Simulation summary

At the DFT-r2SCAN level, cubic ordered Rb$_{0.5}$K$_{0.5}$Pd$_{2}$ [F$\bar{4}$3m, cubic] shows a magnetization M of 0.00 μB/atom. According to DFT-r2SCAN, orthorhombic RbNbB$_{2}$O$_{6}$ [Pna2$_{1}$, orthorhombic] has a calculated density of 3.56 g/cm3, an energy relative to competing phases of -9 meV/atom and an atomization energy per atom of 6.37 eV/atom. At the DFT-r2SCAN level, cubic Ca$_{3}$Pd$_{12}$Ag [Im$\bar{3}$m, cubic] shows a mean atomic volume of 16.7 A^3/atom. At the r2SCAN+rVV10 level, rhombohedral ZnBr$_{2}$ (zinc dibromide) [R$\bar{3}$m, rhombohedral] shows a mean atomic volume of 25.0 A^3/atom. When ZnBr2 (I41/acd) is measured, the volume is 29.42 Å³/atom (diffraction). At the DFT-r2SCAN level, cubic YCu$_{6}$O$_{8}$Cl [Fm$\bar{3}$m, cubic] shows a calculated band-gap energy of 0.00 eV. At the r2SCAN+rVV10 level, monoclinic Ta$_{11}$Se$_{2}$S$_{3}$ [C2/m, monoclinic] shows a calculated density of 13.24 g/cm3, an energy relative to competing phases of 78 meV/atom, an atomization energy per atom of 7.19 eV/atom and a total density of states (TDOS) at E$_{F}$ of 0.44 per eV per atom. According to DFT-HSE06, monoclinic Ti$_{3}$SnO$_{8}$ [C2/m, monoclinic] has a heat of formation of -2.67 eV/atom. According to r2SCAN, from the Fermi surface, Fe7Co8Al [Pm-3m] has a directionally averaged Drude plasma energy of 5.70 eV. According to RPBE, monoclinic VCu$_{5}$Sn$_{2}$(100) [Pm, monoclinic] has a RPBE adsorption energy of H of -0.43 eV. At the DFT-HSE06 level, monoclinic ordered Sr$_{0.5}$Ca$_{1.5}$NF [P2/c, monoclinic] shows a magnetization M of 0.00 μB/atom. At the DFT-r2SCAN level, triclinic Ni$_{3}$Al$_{9}$O$_{16}$ [P1, triclinic] shows a calculated density of 4.28 g/cm3, an energy relative to competing phases of 84 meV/atom and an atomization energy per atom of 6.07 eV/atom. According to DFT-r2SCAN, triclinic Fe$_{3}$CuAl$_{4}$ [P1, triclinic] has a calculated density of 5.50 g/cm3, an energy relative to competing phases of 79 meV/atom, an atomization energy per atom of 4.20 eV/atom and a total density of states (TDOS) at E$_{F}$ of 0.39 per eV per atom.